Calculated properties

Sr4As2O in I4/mmm by HSE06@PBE → theoretical smallest direct gap 2.052 eV
Al7CCl12 in R-3, at p = 8 GPa by PW91 → density of states within about 0.4 eV of the Fermi level 0.221 states/eV per atom
InGaAsSb in R3m, +1.5% biaxial strain in the (0001) plane by GGA-PBE → lattice constant a 4.452 Å, lattice constant c 21.32 Å, density 5.188 g/cm³, mean distance to the nearest neighbour 2.604 Å, shortest distance from In to its first shell of neighbours 2.712 Å, longest distance from In to its first shell of neighbours 2.874 Å
ordered SnS1.75Te0.25 in P3m1 by r2SCAN+D3(BJ) → density of states within about 0.4 eV of the Fermi level 0.123 states/eV per atom
Sn3S2Te3Se, sheet by HSE (remark: doubtful) → electron affinity 5.17 eV
Mn5FeSn2 intermetallic in Amm2, biaxially strained by +1.2% in the (010) plane by rev-vdW-DF2 → net moment 1.31 μB per atom
CaPd intermetallic in Pm-3m, with the lattice vectors of CaHg by LDA → density of states within about 0.2 eV of the Fermi level 0.417 states/eV per atom
MnP-type PtGe in Pnma, -1.2% biaxial strain in the (001) plane by MACE-MPA-0 (machine-learned potential) → volume 16.6 Å³ per atom [experimental value: unstrained PtGe (Pnma): volume = 16.08 Å³/atom (diffraction)]
Mn2PBr in P3m1, with the lattice vectors of Mn2PI by HSE03 → largest spin moment on one atom 4.109 μB
lithium niobium osmium oxide (Li2NbOsO6) in R3 by SevenNet-0 (machine-learned potential) → volume 10.7 Å³ per atom
zinc-blende TcN by GGA-PBE → volume 11.9 Å³ per atom
AuSbS2 in C2/c by r²SCAN → mean electron mass 0.54 electron masses
potassium tantalum niobium oxide (K2TaNbO6) in Amm2 by r²SCAN → energy of formation -2.89 eV per atom
Ga2AlN3 in P3m1, +2.4% uniaxial strain along [0001] by GGA-PBEsol → static permittivity 9.9
SnBi in R-3m by GGA-PBE → volume 30.2 Å³ per atom
WMoS2Se2 in P-6m2, -1.5% biaxial strain in the (0001) plane by PBE+D3(BJ) (remark: without LO-TO splitting) → top optical phonon 463 cm⁻¹
ScCo6InN2 in P4/mmm by GGA-PBEsol → lattice constant a 3.784 Å, lattice constant c 7.583 Å, density 8.278 g/cm³, mean distance to the nearest neighbour 2.047 Å
CsSnClI2 in P4/mmm by GGA-PBE → theoretical smallest direct gap 0.467 eV
In3BN4 in P3m1 by GW (G₀W₀@PBE) → theoretical band gap 0.50 eV
CsKF2 in R-3m, on the lattice of CsAgF2 by mBJ (remark: doubtful) → hole mass (harmonic mean over directions) 7.833 m_e
copper bismuth selenide (CuBiSe2) in Pmmn, biaxially strained by +2.4% in the (010) plane by PBE+D3 → density of states within about 0.2 eV of the Fermi level 0.273 states/eV per atom
InGa2PAs2 in P3m1 by LDA → shear modulus (Hill average) 39.07 GPa, Young's modulus (Hill average) 99.01 GPa, elastic constant C11 126.9 GPa, elastic constant C12 43.83 GPa, elastic constant C13 37.98 GPa, elastic constant C33 144.6 GPa
ordered ZnSe0.8Te0.2 in I-4m2 by PET-OMat-S (machine-learned potential) → energy of formation -0.65 eV per atom
Ga3PAs2 in P3m1 by GGA-PBE → lattice constant a 4.008 Å, lattice constant c 9.822 Å, density 4.740 g/cm³, mean distance to the nearest neighbour 2.435 Å
CrHfF6 in Fm-3m by GGA-PBE → energy of formation -3.21 eV per atom
magnesium cadmium zinc telluride (MgCd4ZnTe6) in Cm by r²SCAN → shortest distance from Zn to its first shell of neighbours 2.658 Å, longest distance from Zn to its first shell of neighbours 2.708 Å
tetragonal MgF2, +1% biaxial strain parallel to (001), zero out-of-plane strain by GGA-PBEsol → static permittivity 5.4 [experimental value: unstrained MgF2 (P42/mnm): static permittivity = 5 (bulk value)]
lanthanum cobalt arsenide (LaCo2As2) in I4/mmm by GGA-PBEsol → density of states at the Fermi level 0.508 states/eV per atom, spin polarisation near the Fermi level 5.14 %, largest spin moment on one atom 0.786 μB
vanadium nickel gallium silicide (V4Ni4GaSi3) in P-43m by MACE-MPA-0 (machine-learned potential) → shear modulus (Hill average) 58.60 GPa, Young's modulus (Hill average) 155.8 GPa, elastic constant C11 214.9 GPa, elastic constant C12 120.7 GPa, elastic constant C44 67.80 GPa, Poisson's ratio (Hill average) 0.329
ordered InTe0.5Se0.5 in R3m by PET-OMat-S+D3(BJ) (machine-learned potential) → elastic constant C44 10.96 GPa
ordered Cs0.5Li1.5S in P-3m1 by MS2 → lowest optical phonon at the zone centre (negative if imaginary) -65.05 cm⁻¹
Ni3Si in Pm-3m by CHGNet 0.3.0 (machine-learned potential) → shear modulus (Hill average) 45.66 GPa, Young's modulus (Hill average) 128.0 GPa, elastic constant C11 257.8 GPa, elastic constant C12 196.4 GPa, elastic constant C44 59.58 GPa, Poisson's ratio (Hill average) 0.402 [experimental value: Young's modulus = 139.3 GPa]